Compound	Space group	Functional	μ₀M_spin [T]	experiment
PaGeV2O8	Cmm2, No. 35	r²SCAN + SOC	0.09	-
CrMnRuSi	F-43m, No. 216	r²SCAN + SOC	0.23	-
Mn2MoAl	Fm-3m	r²SCAN + SOC	1.07	-
TiVF6	Fm-3m, No. 225	r²SCAN + SOC	0.29	-
TaVMoFe	F-43m	r²SCAN + SOC	0.14	-
CuInCr4Se8	F-43m, No. 216	r²SCAN + SOC	0.46	-
MnCo3N	Pm-3m, No. 221	r²SCAN + SOC	1.87	-
Cr2MnCo	Pmmm, No. 47	r²SCAN + SOC	0.96	-
Fe3Ni12Ga	P4/mmm, No. 123	r²SCAN + SOC	1.14	-
FeNi15Ge4	P4/mmm, No. 123	r²SCAN + SOC	0.36	-
Y3Fe7Co2	R-3m, No. 166	r²SCAN + SOC	1.13	-
Y3Co6Al2	Im-3m, No. 229	r²SCAN + SOC	0.44	-
Fe3Co5	Im-3m	r²SCAN + SOC	2.35	-
MnNi3Zn2	P4/mmm, No. 123	r²SCAN + SOC	0.85	-
TiFeGe	Pnma, No. 62	r²SCAN + SOC	0.55	-
MnCo3	Pm-3m	r²SCAN + SOC	2.23	Co0.75Mn0.25 (alloy, Fm-3m): saturation moment per atom 0.5 μB (magnetisation)
KRaGdWO6	F-43m, No. 216	r²SCAN + SOC	0.54	-
Fr2NaNiF6	I4/mmm, No. 139	r²SCAN + SOC	0.07	-
Sc8MnAl2	Immm	r²SCAN + SOC	0.09	-
Cr2MnFe	F-43m	r²SCAN + SOC	0.70	-
NbCoRhIn	F-43m, No. 216	r²SCAN + SOC	0.37	-
NiMn2S4	Fd-3m, No. 227	r²SCAN + SOC	0.59	-
CrRhZnGa	F-43m, No. 216	r²SCAN + SOC	0.70	-
Sc2CrCo3	P63/mmc, No. 194	r²SCAN + SOC	0.46	-
ScZrCo2	Fm-3m, No. 225	r²SCAN + SOC	0.22	-
TaMnRuIr	F-43m, No. 216	r²SCAN + SOC	0.95	-
NbVCrFe	F-43m, No. 216	r²SCAN + SOC	0.23	-
MnFeNiAl	F-43m, No. 216	r²SCAN + SOC	0.90	-
MnRh4Ga3	Pmmm, No. 47	r²SCAN + SOC	0.50	-
ScHfCo2	Fm-3m, No. 225	r²SCAN + SOC	0.21	-
TiVCo	Cmcm, No. 63	r²SCAN + SOC	0.24	-
Fe3Rh	P4/mmm, No. 123	r²SCAN + SOC	2.23	Fe0.75Rh0.25 (alloy): saturation moment per atom 2.39 μB (0 K)